Simulation summary

DFT-r2SCAN run on NiAs-type ScTe finished: bulk modulus = 67 GPa
r2SCAN+rVV10, harmonic run on CaSe₂Zn (No. 31) finished: r2SCAN rms vibrational amplitude of Zn per Cartesian direction at 298 K = 0.125 Å
DFT-PBEsol run on Ba₂NiSi₃ (No. 189) finished: room-temperature resistivity = 62.8 μΩ cm
r2SCANh run on Pb₃SnTe₄ (No. 123) finished: enthalpy of formation = -0.45 eV atom⁻¹
DFT-r2SCAN run on Ag₂GeS₂Se (No. 36) finished: enthalpy of formation = -0.28 eV atom⁻¹
DFT-r2SCAN run on Mo₅Nb₃ (No. 229) finished: spectral bandwidth of optical hyperbolicity = 0.00 eV, C* = 1, color coordinate L* = 81.3, a* (redness/greenness) = -1, CIE b* = 0.0, smallest principal plasma frequency ħω_p = 7.74 eV
r2SCAN, of the electrons alone, at long wavelengths run on Cs₂Te₃ (No. 36) finished: n_max − n_min = 1.215, refractive index n = 2.737
r2SCAN, from the optical spectrum run on Ga₃IrY₃ (No. 63), wavelength: 633, thickness: 10 finished: ħω_p (Drude) = 2.44 eV
HSE06+D3 run on NaS₂Sb (No. 15) finished: V/N = 22.3 Å³ per atom; vs experiment: NaS2Sb (P-1): volume 23.95 Å³/atom (diffraction)
r2SCAN+rVV10 run on KTi4Se8 (R-3m) finished: bulk modulus = 24 GPa
DFT-r2SCAN run on Ga₃GeSr (No. 107) finished: total magnetic moment per atom = 0.00 μB per atom
DFT-r2SCAN run on BeEr₆S₅ (0 1 0) surface (No. 12) finished: work function φ = 2.62 eV
DFT-r2SCAN run on Nd4Al2O9 (P21/c) finished: V/N = 15.1 Å³ per atom
DFT-r2SCAN run on CSi₂V₄ (No. 55) finished: total magnetic moment per atom = 0.00 μB per atom
DFT-r2SCAN run on OsPt₃Si₄ (No. 6) finished: elastic shear modulus = 97 GPa, Young modulus = 251 GPa
DFT-r2SCAN run on AlCHf₂ MAX phase finished: ρ_calc = 9.94 g/cm3, E_hull (compound itself excluded from the hull) = 24 meV/atom, E_coh per atom = 6.80 eV atom⁻¹, Fermi-level density of states = 0.27 per eV per atom; vs experiment: density 9.94 g/cm³ (theoretical density from lattice parameters)